First-principles data

2H-tungsten diselenide, uniaxial strain ε = -1.6% along [1-100] by r²SCAN => computed Eg (direct) 1.778 eV [expt.: unstrained WSe2 (2H, P63/mmc): smallest direct gap 1.78 eV (single crystal, 117 K, A exciton series limit, n = 2 to 5, thickness above 200 nm, exciton absorption series)]
CdNi2Br6, sheet, -1% uniaxial strain in its plane, at right angles to a shortest lattice vector by PBEsol => electron affinity χ 5.22 eV
ordered Al1.5Ga1.5N2As (#38), P = 5 GPa by PET-OMAD-S (machine-learned potential) => volume per atom 14.0 A^3/atom
hcp ruthenium metal (#194), +0.5% equibiaxial strain in (0001) by PET-OMat-S (machine-learned potential) => strain energy per atom 1.360 meV/atom, avg. in-plane stress (+ = tension) 3.124 GPa
TaAg (#65) by PET-OMat-S (machine-learned potential) => volume per atom 17.8 A^3/atom
SnSTe, sheet, on the lattice of MoSTe by PBE => density of states N(E) averaged over approximately EF ± 0.2 eV 0.681 states/eV per atom
InGa2PAs2 (#44), -2% equibiaxial strain in (001) by HSE06@PBE => computed Eg (direct) 1.145 eV
In4N2PAs (#6) by PBE => computed VBM–CBM gap 0.00 eV
WSSe, two-dimensional crystal, uniaxially strained by +1.5% along a shortest lattice vector, transverse dimensions unchanged by HSE06 (remark: doubtful) => electron affinity χ 3.24 eV
TaW3 (#40) by PET-MAD-S 1.6 (machine-learned potential) => lowest ω_opt(Γ) (< 0 if imaginary) 104.2 1/cm
WMoTe4 (P-3m1), +1.6% biaxial strain in the (0001) plane by rev-vdW-DF2 => cell parameter a 3.591 Å, c 27.95 Å, mass density 8.407 g cm⁻³, mean nearest-neighbour (NN) spacing 2.744 Å, minimum first-shell distance around W 2.746 Å, maximum first-shell W–neighbour separation r_max 2.747 Å
YFeO3 (R3c) by PBE (remark: doubtful) => electron effective mass 8.52 mₑ
SnSi3O8 (P2/m), -0.8% biaxial strain in the (001) plane by PBE => electron effective mass 0.46 mₑ
antiperovskite Sc3InN (#221), -1.5% equibiaxial strain in (001) by PET-MAD-S 1.6 (machine-learned potential) => volume per atom 17.3 A^3/atom [expt.: unstrained Sc3InN (Pm-3m): volume 17.60 Å³/atom (diffraction)]
TiSeTe, two-dimensional crystal by PBE (remark: doubtful) => work function 4.85 eV
CaSc2ZrO6 (#14) by MACE-MPA-0 (machine-learned potential) => G_Hill 62.19 GPa, polycrystalline Young's modulus (Hill) 156.0 GPa